SrGa2Bi (P4/mmm)
functional: PBEsol
V/N: 25.2 A^3/atom

L12 NbRu₃
functional: rMS-RPBEl
V/N: 14.5 A^3/atom

orthorhombic ZnP₂ (Pna2₁)
functional: r2SCAN+rVV10
V/N: 19.5 A^3/atom
observed: ZnP2 (P43212): volume = 19.82 Å³/atom (diffraction)

trigonal TaWS₃Te (P3m1)
functional: rVV10
V/N: 21.0 A^3/atom

tetragonal Na₂TeO₄ (I4/mmm)
functional: SevenNet-l3i5 (machine-learned potential)
V/N: 13.6 A^3/atom
observed: Na2TeO4 (Pbcn): volume = 13.22 Å³/atom (diffraction)

orthorhombic ReVB₂ (Amm2)
functional: AM05
V/N: 9.3 A^3/atom

tetragonal ordered CaIn₀.₅Ga₀.₅N (P4mm)
functional: PBEsol
V/N: 16.7 A^3/atom

hexagonal ZrRuC (P6̄2m)
functional: PBEsol
V/N: 12.4 A^3/atom

monoclinic Li₂ThGeSeS₃ (Pm)
functional: PBEsol
V/N: 20.9 A^3/atom

In2Al4N5P (P3m1)
functional: revTPSS
V/N: 13.6 A^3/atom

In4Sb3Bi (Amm2)
functional: LDA
V/N: 34.5 A^3/atom

tetragonal HfNb₂Al (P4/mmm)
functional: r²SCAN
V/N: 18.4 A^3/atom

ScGa2AlN4 (Pmm2), +3% uniaxial strain along [100]
functional: r²SCAN
V/N: 12.0 A^3/atom

monoclinic ordered In₀.₅Ga₀.₅P₀.₅Sb₀.₅ (P2₁/m)
functional: HSE06
V/N: 23.1 A^3/atom

orthorhombic ordered In₀.₈Al₀.₂Sb (Imm2)
functional: HSE03
V/N: 34.0 A^3/atom

MoSnSSe3 (P3m1), at 1.5 GPa
functional: optB88-vdW
V/N: 22.2 A^3/atom